Computed values

With DFT (r2SCAN), we obtain for BaGa3Pt (I4mm) a density of states N(E) averaged over approximately EF ± 0.2 eV of 0.449 states/eV per atom. Calculations on lutetium(III) oxide (P-3m1) (under 8 GPa) with DFT (PBEsol) yield a total (electronic + ionic) dielectric constant of 17.2. When Lu2O3 (Ia-3) at ambient pressure is measured, the static permittivity is 12.9 (293 K, at 0.5 to 1.5 MHz). Calculations on ordered Cd0.625Hg0.375S (P3m1) (under biaxial strain of -2% in the (0001) plane) with DFT (r2SCAN) yield a computed smallest valence-to-conduction band gap at the same k-point of 0.628 eV. With DFT (r2SCAN), we obtain for NiTa2V3 (R-3m) a density of states N(E) averaged over approximately EF ± 0.2 eV of 1.075 states/eV per atom, a ħω_p (directional average) of 3.584 eV, an unscreened plasma energy in the basal plane of 3.611 eV, a Drude ħω_p (c-axis component) of 3.530 eV, an orientation-averaged ρλ product of 10.72 10⁻¹⁶ Ω m² and a resistivity–mean free path product in the basal plane of 10.72 10⁻¹⁶ Ω m². With evGW0@PBEsol, we obtain for ordered Ga0.25Al0.75N (P-4m2) (under biaxial strain of +1% in the (100) plane) a computed smallest valence-to-conduction band gap at the same k-point of 4.851 eV. Measurements on Ga0.25Al0.75N (alloy, wurtzite, P63mc) find a band gap of 5.25 eV (film, 300 K, deep-UV photoluminescence). Calculations on O2SnZn (I4_1/amd) with DFT (r2SCAN) yield a ρ_calc of 6.715 g/cm3, a unit-cell edge length a of 4.865 angstrom, a unit cell dimension c of 9.032 angstrom and a mean Sn-site bond distance (CN = 6) of 2.489 angstrom. With PET-OMAD-S (machine-learned potential), we obtain for Ge2La2Se (R-3m) a GH of 13.91 GPa, a VRH Young's modulus of 38.91 GPa, an elastic stiffness coefficient c11 of 88.31 GPa, an elastic stiffness coefficient c12 of 59.92 GPa, an elastic stiffness coefficient c13 of 53.15 GPa and an elastic stiffness coefficient c33 of 72.60 GPa. Calculations on Bi2Ni (C2/m) (under 1.5 GPa) with hybrid DFT (HSE06) yield a density of states N(E) averaged over approximately EF ± 0.2 eV of 0.360 states/eV per atom.